Simulation summary

Compound & Space group & Case & Method & Remark & Result & expt. \\
\hline
Rh3Zn & P4/mmm & - & HSE12 & - & density of states within about 0.2 eV of the Fermi level 0.483 states/eV per atom & - \\
ordered Ba₀.₅Sr₀.₅Zn₂InGa & Amm2 & on the lattice of BaSrMg4In2Ga2 & DFT (PBEsol) & without LO-TO splitting & highest zone-center phonon frequency 150 cm-1 & - \\
tetragonal SrMoO₄ & - & - & hybrid DFT (HSE06) & - & calculated band gap 5.25 eV & - \\
Ti₃Cu₄Sn₂ & P6̄2m & - & MACE-MPA-0 (machine-learned potential) & - & elastic constant C44 58.43 GPa; Poisson's ratio (Hill average) 0.331; longitudinal speed of sound in a polycrystal 4.903 km/s; transverse speed of sound in a polycrystal 2.463 km/s; elastic Debye temperature 324.5 K & - \\
thortveitite-type Sc₂Si₂O₇ & - & -1.5% biaxial strain in the (100) plane & DFT-LDA & - & calculated smallest direct gap 4.734 eV & - \\
Mg₂PbSnTe₄ & P2/m & - & hybrid DFT (HSE06) & - & volume 29.9 Å³/atom & - \\
Mg2Cu6C & Fm-3m & - & SCAN+rVV10 & - & formation energy 0.15 eV/atom & - \\
LaIr₂B₂C & I4/mmm & - & RPA@r2SCAN & - & formation energy -0.55 eV/atom & - \\
anatase (TiO₂) & - & -0.8% uniaxial strain along [001] & DFT (r2SCAN) & doubtful & lattice thermal conductivity along the c axis at 300 K 7.244 W/(m K) & TiO2 (I41/amd): thermal conductivity 4.3 W/(m K) (film, 345 nm, along c, 295 K, time-domain thermoreflectance) \\
Rb₂HgGeSe₄ & I4̄2m & - & DFT (PBEsol) & - & volume 28.9 Å³/atom & - \\
In₃Ga₃Sb₂P₄ & Cm & +1.6% biaxial strain in the (001) plane & CHGNet 0.3.0+D3(BJ) (machine-learned potential) & without LO-TO splitting & highest zone-center phonon frequency 267 cm-1 & - \\
In₆NP₄As & P3m1 & at 0.5 GPa & GFN1-xTB (tight binding) & - & volume 25.0 Å³/atom & - \\